Calculated properties

Na2CoFe2O5 in P21
functional: DFT-r2SCAN
maximum magnetic moment on an individual atom: 3.52 Bohr magnetons
FM stabilisation energy against the most favourable competing order: -279 meV per magnetic atom

cobalt(II) iodide in P-4m2
functional: r2SCAN+rVV10
maximum magnetic moment on an individual atom: 2.39 Bohr magnetons
saturation magnetic polarisation Js: 0.00 T
FM stabilisation energy against the most favourable competing order: -69 meV per magnetic atom

LaNbO3 in Pnma
functional: DFT-r2SCAN
maximum magnetic moment on an individual atom: 0.65 Bohr magnetons
saturation magnetic polarisation Js: 0.00 T

lithium chromate(V) in Pmn21
functional: r2SCAN+U
maximum magnetic moment on an individual atom: 0.79 Bohr magnetons
saturation magnetic polarisation Js: 0.14 T
FM stabilisation energy against the most favourable competing order: 1 meV per magnetic atom

MnNiCuGe in F-43m
functional: DFT-r2SCAN
maximum magnetic moment on an individual atom: 3.73 Bohr magnetons
saturation magnetic polarisation Js: 0.96 T
Fermi-level spin polarization magnitude: 4 %
FM stabilisation energy against the most favourable competing order: 53 meV per magnetic atom

AgCrF5 in C2/c
functional: r2SCAN+U
maximum magnetic moment on an individual atom: 2.30 Bohr magnetons
saturation magnetic polarisation Js: 0.24 T
FM stabilisation energy against the most favourable competing order: 29 meV per magnetic atom

NaVCl3 in Pnnm
functional: DFT-PBE
maximum magnetic moment on an individual atom: 2.25 Bohr magnetons
saturation magnetic polarisation Js: 0.00 T
FM stabilisation energy against the most favourable competing order: -228 meV per magnetic atom

KSr2GdS4 in I4/mmm
functional: DFT-r2SCAN
maximum magnetic moment on an individual atom: 6.97 Bohr magnetons
saturation magnetic polarisation Js: 0.00 T
FM stabilisation energy against the most favourable competing order: -3 meV per magnetic atom

rubidium nickel chloride in Pm-3m
functional: DFT-r2SCAN
maximum magnetic moment on an individual atom: 1.53 Bohr magnetons
saturation magnetic polarisation Js: 0.00 T
FM stabilisation energy against the most favourable competing order: -208 meV per magnetic atom
measured: RbNiCl3 (P63/mmc): ordered moment 1.3 μB (for Ni, neutron diffraction)

NiCoF6 in P-1
functional: r2SCAN+U
maximum magnetic moment on an individual atom: 3.09 Bohr magnetons
saturation magnetic polarisation Js: 0.13 T
FM stabilisation energy against the most favourable competing order: -69 meV per magnetic atom

Cs2CaMoF6 in Fm-3m
functional: DFT-r2SCAN
maximum magnetic moment on an individual atom: 1.15 Bohr magnetons
saturation magnetic polarisation Js: 0.00 T

RbCo2F6 in F-43m
functional: DFT-HSE06
maximum magnetic moment on an individual atom: 3.22 Bohr magnetons
saturation magnetic polarisation Js: 0.00 T